crystal  symmetry  system  experiment  functional  remark  result
In4 S1 Se3  -  two-dimensional (2D) nanosheet, +0.8% biaxial strain in its plane  -  HSE06@PBE  doubtful  electron affinity (EA) 4.25 eV
Sn2Te3S  R-3m  on the lattice of Sn2Se3S  -  r2SCAN meta-GGA  -  nearest-neighbor distance averaged over all atoms 2.745 Å; mean bond length between the Te site and its 3 nearest neighbours 2.882 Å
Cd1 N2 Rb1 Sc1  P-4m2  -  -  MACE-MPA-0 (machine-learned potential)  -  bulk modulus 43 GPa
Rh2S3  R-3c  at 1.5 GPa  -  r2SCAN meta-GGA  -  minimum optical phonon frequency ω_min at the Γ point (imaginary modes negative) 160.4 cm^-1
InBNSb  R3m  -  -  PET-MAD-S 1.6 (machine-learned potential)  -  G_VRH 35.37 GPa; isotropic Young's modulus in the Voigt–Reuss–Hill (VRH) scheme 93.62 GPa; c11 177.7 GPa; c12 47.51 GPa; c13 35.36 GPa; c33 204.2 GPa
β-PdCu  -  -  formation enthalpy -25.3 kJ/mol  MACE-MPA-0 (machine-learned potential)  -  E_form -0.13 eV atom⁻¹
O6 Pb2 Ta1 Y1  Amm2  +3% uniaxial strain along [010]  -  DFT (PBE)  -  theoretical minimum direct band gap 3.013 eV
Fe1 Ge2 La1 Pt1  I-4m2  -1.5% biaxial strain in the (001) plane  -  DFT (PBE)  -  total magnetic moment per atom 0.48 μB/atom